Cs2Cd3Te4 (Ibam): calculated and measured properties

Band gap. Calculations give 2.47 eV with PBEsol with ACBN0's U's, on the r2SCAN+rVV10 structure, 2.49 eV with HSE06, 1.57 eV with PBEsol, 2.47 eV with HSE06, on the r2SCAN+rVV10 structure, 2.80 eV with DD-RSH-CAM with spin-orbit coupling, on the r2SCAN+rVV10 structure, 2.61 eV with mBJ, on the r2SCAN+rVV10 structure, 2.89 eV with TASK, on the r2SCAN+rVV10 structure, 2.98 eV with G₀W₀@r2SCAN, on the r2SCAN+rVV10 structure, 2.23 eV with r2SCAN+D3, 1.53 eV with LDA, 2.12 eV with LAK, 2.18 eV with r2SCAN, 1.57 eV with PBE and 3.12 eV with PBE0, on the r2SCAN+rVV10 structure. Measurements give 2.45 eV (single crystal, direct, undoped).

Volume. Calculations give 37.93 Å³/atom with r2SCAN+rVV10, 38.67 Å³/atom with optB88-vdW, 39.09 Å³/atom with r2SCAN-L, 39.77 Å³/atom with PBE0, 39.45 Å³/atom with r2SCAN, 41.74 Å³/atom with BEEF-vdW, 38.63 Å³/atom with r2SCAN+D4, 40.67 Å³/atom with PBE, 43.08 Å³/atom with vdW-DF2, 35.33 Å³/atom with LDA, 39.69 Å³/atom with HSE06, 38.17 Å³/atom with rev-vdW-DF2, 37.31 Å³/atom with PBEsol and 37.77 Å³/atom with PBE+D3. Measurements give 37.08 Å³/atom (diffraction).